{"formula": "GaN (Zn knock-on, strain +0.5%)", "xc": "PBEsol with the dimer method", "return barrier [eV]": 0.621}
{"formula": "HfSeS", "sg": "P2_1/m", "xc": "r²SCAN+rVV10", "density ρ [g/cm³]": 6.69, "formation energy with respect to competing phases [meV/atom]": 2, "E_coh [eV per atom]": 5.83}
{"formula": "Si2O7B2", "sg": "P-3", "xc": "DD-r²SCANH", "theoretical E_gap [eV]": 10.4}
{"formula": "BaPoO3", "sg": "P21/m", "xc": "r2SCAN meta-GGA", "atomic volume [A^3/atom]": 19}
{"formula": "TiN: the TiN(001) surface with 2 O, 1 W and 3 H added, structure 37c3cc", "xc": "PBEsol", "E − E_initial [eV]": -0.10}
{"formula": "NV (charge state −1, side Sn ×3) in zinc-blende SiC under an applied strain of (−2, −2, 0)%", "xc": "PBE", "zero-phonon line [eV]": 1.525, "HR factor S": 2.84, "Stark difference dipole along z [D]": 2.14}
{"formula": "Sr2LuSbO6", "sg": "C2/m", "xc": "r2SCAN meta-GGA", "enthalpy of formation [eV per atom]": -2.9}
{"formula": "dissolved hydrogen in iridium containing 100 parts per million palladium and held at 480 °C and −0.6 GPa", "xc": "DFT (PBE)", "remark": "positive pressure is hydrostatic tension", "migration energy barrier [eV]": 0.457, "trap binding energy [eV]": 0.180}
{"formula": "α-thorium disilicide", "xc": "r2SCAN meta-GGA", "enthalpy of formation [eV per atom]": -0.6, "expt.": "formation enthalpy = -42 kcal/mol (Cc (tetragonal, α), 298 K)"}
{"formula": "CuPtPd", "sg": "P-3m1", "xc": "r2SCAN meta-GGA", "remark": "the magnetic order is undecided", "net spin moment [Bohr magnetons per atom]": 0.1}
{"formula": "BaSrGe2", "sg": "Pmmn", "xc": "DFT (PBE)", "atomic volume [A^3/atom]": 31}
{"formula": "Na2AlH5", "sg": "C2/c", "xc": "r2SCAN meta-GGA", "density ρ [g/cm³]": 1.52, "E_coh [eV per atom]": 2.40}
{"formula": "CoSr2SbO6", "sg": "P-1", "xc": "r2SCAN meta-GGA", "enthalpy of formation [eV per atom]": -2.2}
{"formula": "Cd MOF-74 with Sr on 3 of six sites and H on its rings", "xc": "PBE-D3", "BE of PH3 [kJ mol⁻¹]": 70.4, "density ρ [g/cm³]": 1.25, "maximum free sphere diameter D_f [angstrom]": 11}
{"formula": "ZnSnF6", "sg": "Pn-3", "xc": "r2SCAN meta-GGA", "atomic volume [A^3/atom]": 14, "expt.": "ZnSnF6 (R-3): volume = 13.55 Å³/atom (diffraction)"}
{"formula": "WOS2", "sg": "P42_12", "xc": "HSE06 hybrid DFT", "theoretical min. direct gap [eV]": 1.02}